Calculated properties

Within PET-OMAD-S (machine-learned potential), a 2D sheet of SnSSe (lattice parameters set to WSSe values) (remark: without LO-TO splitting) is found to have a top zone-centre optical mode of 343 cm-1.

Within HSE06@PBE, As<sub>2</sub>Sb<sub>2</sub>SeTe<sub>5</sub> (space group Pm) (biaxially strained by -1% in the (001) plane) (remark: doubtful: the k-points may have missed a band edge, or a crossing of bands) is found to have a computed bandgap energy of 0.40 eV.

K<sub>2</sub>GeWF<sub>12</sub> (space group Cmmm) was studied in PET-MAD-S 1.6 (machine-learned potential), where its formation enthalpy equals -2.91 eV/atom.

Within DFT-PBE, AlNbO4 (space group Cmmm) is found to have a lowest zone-center optical phonon frequency (negative if imaginary) of -97.41 cm-1, a one-third of the trace of the high-frequency dielectric tensor of 5.149 and a directionally averaged long-wavelength refractive index of 2.269.

Within PET-OMat-S (machine-learned potential), Mg4S2SeTe (space group P3m1) (-3% biaxial strain in the (0001) plane) is found to have an atomic volume of 25.7 Å^3/atom.

Ba<sub>3</sub>Zr<sub>2</sub>SnO<sub>9</sub> (space group P4/mmm) (pressurized to 4 GPa) was studied in DFT-PBE, where its electron effective mass m* equals 0.44 mₑ.

omega-phase titanium (biaxially strained by +0.8% in the (11-20) plane) was studied in EAM (force field), where its atomic volume equals 17.7 Å^3/atom. As measured, unstrained Ti (P63/mmc) has a volume of 17.64 Å³/atom (diffraction).

Within DFT-r2SCAN, AgIn (space group Pm) (biaxially strained by -1.6% in the (001) plane) is found to have an atomic volume of 20.7 Å^3/atom.

spinel ZnSc<sub>2</sub>O<sub>4</sub> (biaxially strained by -2% in the (001) plane) was studied in DFT-PBEsol, where its strain-induced change in total energy equals 7.235 meV atom⁻¹ and its mean in-plane normal stress in the tension-positive convention equals -5.029 GPa.

Mg<sub>2</sub>TiZrO<sub>6</sub> (space group P4/mcc) was studied in DFT-r2SCAN (remark: doubtful: it includes the strain energy of another functional's geometry), where its formation enthalpy equals -2.96 eV/atom.

Within HSE06@PBE, Al2S3 (space group R-3c) (+1% biaxial strain in the (0001) plane) is found to have a computed bandgap energy of 3.40 eV. Measurements on unstrained Al2S3 (P61) find a band gap of 4.1 eV.

Within DFT-PBEsol, FeAlF<sub>5</sub> (space group Immm) is found to have a total magnetic moment per atom of 0.57 Bohr magnetons per atom.

Within DFT-PBEsol, ordered Cd<sub>0.5</sub>Zn<sub>0.5</sub>Te (space group R3m) (biaxially strained by -4.5% in the (0001) plane) (remark: doubtful) is found to have a strain-induced change in total energy of 35.25 meV atom⁻¹.

Within DFT-PBE, Ni4AgCuSn2 (space group R-3m) (+0.75% uniaxial strain along [0001]) is found to have a computed bandgap energy of 0.00 eV.

Within PET-MAD-S 1.6 (machine-learned potential), ordered Ta<sub>0.5</sub>Nb<sub>0.5</sub>N (space group P3m1) is found to have an atomic volume of 13.0 Å^3/atom.

Within TPSS, YAgSi (space group P-62m) is found to have a density of states within about 0.2 eV of the Fermi energy of 0.160 states/eV per atom.

Pb<sub>2</sub>ZrTiO<sub>6</sub> (PZT 50/50) (space group Fm-3m) was studied in DFT-HSE06, where its computed bandgap energy equals 3.78 eV.

Within DFT (LDA), SrCaTi<sub>2</sub>O<sub>6</sub> (space group P4/mmm) is found to have a computed direct band gap of 1.990 eV.

Within PBE+U, AuCdVF<sub>6</sub> (space group P-31c) is found to have a formation enthalpy of -2.30 eV/atom.

Within DFT (LDA), MnBi (space group P63/mmc) (at 4.5 GPa) is found to have a total magnetic moment per atom of 1.32 Bohr magnetons per atom. When MnBi (NiAs type, P63/mmc) at ambient pressure is measured, the saturation moment per atom is 1.98 μB (annealed above 200 C).

Within DFT-PBEsol, In<sub>3</sub>PAs<sub>2</sub> (space group P3m1) (P3m1 chemical order, 17% hetero-pairs) is found to have a volumetric mass density of 5.337 g/cm³, an average nearest-neighbor distance of 2.594 angstrom, a unit cell dimension a of 4.244 angstrom and a unit-cell parameter c of 20.96 angstrom.

Within DFT-PBEsol, CuPt-ordered Ga2AsSb (space group R3m) (+3% uniaxial strain along [0001]) (remark: doubtful) is found to have a density of states within about 0.2 eV of the Fermi energy of 0.031 states/eV per atom.

VSn2S3Se3 (space group P3m1) was studied in DFT (LDA), where its total magnetic moment per atom equals 0.11 Bohr magnetons per atom.

Within PET-OMat-S (machine-learned potential), CaPbCrNbO<sub>6</sub> (space group F-43m) is found to have an atomic volume of 12.7 Å^3/atom.